## rock-salt chromium nitride, on the r2SCAN structure
PBEsol with ACBN0's U's results
calculated band gap: 0.3 eV

## orthorhombic tin selenide (space group Pnma, orthorhombic)
vdW-DF-cx results
calculated band gap: 0.4 eV
measured: band gap = 0.91 eV (300 K, optical absorption edge)

## K1 O6 Te2 Y1 (space group Pnma, orthorhombic), on the r2SCAN structure
an optimally tuned hybrid with spin-orbit coupling results
calculated band gap: 5.2 eV

## manganese(II) bromide (space group P-3m1, trigonal)
r²SCANh results
calculated band gap: 4.4 eV
measured: MnBr2 (P-3m1): band gap = 5.1 eV (film, 2 layers, 1.7 K, scanning tunnelling spectroscopy)

## barium manganite (space group P63mc, hexagonal)
rev-vdW-DF2 results
calculated band gap: 1.7 eV

## cotunnite (PbCl2) (space group Pnma), on the r2SCAN+rVV10 structure
DFT-HSE06 results
calculated band gap: 4.8 eV
measured: band gap = 4.86 eV (probably a direct gap, at an unstated temperature, from optical spectra, on microcrystals embedded in NaCl)

## rock-salt neodymium nitride, on the r2SCAN structure
G0W0 from HSE06 results
remark: 4f levels left out
calculated band gap: 0.8 eV

## cotunnite-type stannous chloride
r²SCANh results
calculated band gap: 4.0 eV
measured: band gap = 3.9 eV (300 K, diffuse reflectance)

## LiCAF (LiCAF)
revPBE+D3 results
calculated band gap: 8.0 eV
measured: band gap = 12.65 eV (single crystal, synchrotron VUV reflection and luminescence excitation spectra)

## zinc-blende cadmium telluride, on the r2SCAN+rVV10 structure
G0W0 from r²SCAN, plus r²SCAN's shift by spin-orbit coupling results
calculated band gap: 1.5 eV
measured: band gap = 1.47 eV (direct)

## defect chalcopyrite cadmium indium telluride
PBE0 results
calculated band gap: 2.3 eV
measured: band gap = 1.2 eV (295 K, photocurrent spectroscopy)

## tetragonal red lead
HSE06, corrected for spin-orbit coupling results
calculated band gap: 2.1 eV
measured: band gap = 2.1 eV (powder, optical)

## ZrGeTe4 (space group Cmc21)
RPBE results
remark: it relaxed far from the starting structure
calculated band gap: 0.8 eV
measured: optical gap = 0.5 eV (roughly, an indirect gap, at room temperature, from a Tauc plot, on bulk flakes)

## B4C (space group Cm), on the r2SCAN structure
CAM-B3LYP results
calculated band gap: 6.7 eV
measured: B4C (icosahedral, R-3m): band gap = 2.0 eV

## rhombohedral cesium germanium chloride, on the r2SCAN+rVV10 structure
HSE06 with spin-orbit coupling results
calculated band gap: 2.3 eV

## alpha-cesium chloride
DFT-HSE06 results
calculated band gap: 6.4 eV
measured: band gap = 8.3 eV

## monoclinic WO3 (space group P21/c), on the r2SCAN structure
G0W0 from r²SCAN results
calculated band gap: 3.1 eV
measured: band gap = 2.7 eV (n-type)

## zincospiroffite (Zn2Te3O8)
DFT-PBEsol results
calculated band gap: 3.3 eV
measured: band gap = 3.75 eV (single crystal, optical absorption)

## I1 O7 Sb5 (space group P21/c, monoclinic)
HSE06, corrected for spin-orbit coupling results
calculated band gap: 3.5 eV
measured: optical gap = 3.3 eV (2MC, single crystal, 298 K, optical absorption edge)

## orthorhombic GeS (space group Pnma), on the r2SCAN+rVV10 structure
r²SCAN0 results
calculated band gap: 2.5 eV
measured: band gap = 1.8 eV (orthorhombic)

## EuZnGeS4 (space group Fddd), on the r2SCAN structure
DFT-HSE06 results
calculated band gap: 0.7 eV
measured: EuZnGeS4 (orthorhombic, Fdd2): band gap = 2.26 eV (single crystal)

## orthorhombic lanthanum indate (space group Pnma, orthorhombic), on the r2SCAN structure
HSE06 with spin-orbit coupling results
calculated band gap: 4.3 eV

## K2AgVS4 (space group Fddd)
HSE06+D3 results
calculated band gap: 2.3 eV

## ZB gallium arsenide, on the r2SCAN structure
HLE17 results
calculated band gap: 0.6 eV
measured: band gap = 1.42 eV (zincblende, 300 K, spectroscopic ellipsometry)

## Cs2 In2 O16 Te6 (space group P-1, triclinic)
PBE0 results
calculated band gap: 5.2 eV

## olivine-type Tm2ZnS4, on the r2SCAN structure
DD-RSH-CAM results
remark: 4f levels left out
calculated band gap: 3.9 eV
measured: band gap = 3.6 eV (olivine type)

## Ba2 Bi1 In1 S5 (space group Cmc21, orthorhombic), on the r2SCAN+rVV10 structure
PBE0 results
calculated band gap: 2.9 eV
measured: band gap = 1.55 eV

## LiInS2 (space group Pna21), on the r2SCAN structure
G0W0 from r²SCAN results
calculated band gap: 3.9 eV
measured: band gap = 3.54 eV (single crystal)

## CaCl2-type calcium bromide
r²SCAN0 results
calculated band gap: 7.0 eV

## In1 Na1 Se2 (space group R-3m, rhombohedral), on the r2SCAN structure
DD-r²SCANH with spin-orbit coupling results
calculated band gap: 2.2 eV

## antimony telluroiodide (space group C2/m, monoclinic), on the r2SCAN+rVV10 structure
LC-ωPBE results
calculated band gap: 5.1 eV
measured: SbTeI (phase not stated): optical gap = 1.28 eV (in the basal plane, light polarised E perpendicular to c)

## wittichenite BiCu3S3, on the r2SCAN structure
PBE0 results
calculated band gap: 2.4 eV
measured: band gap = 1.2 eV (indirect, approximate, optical absorption)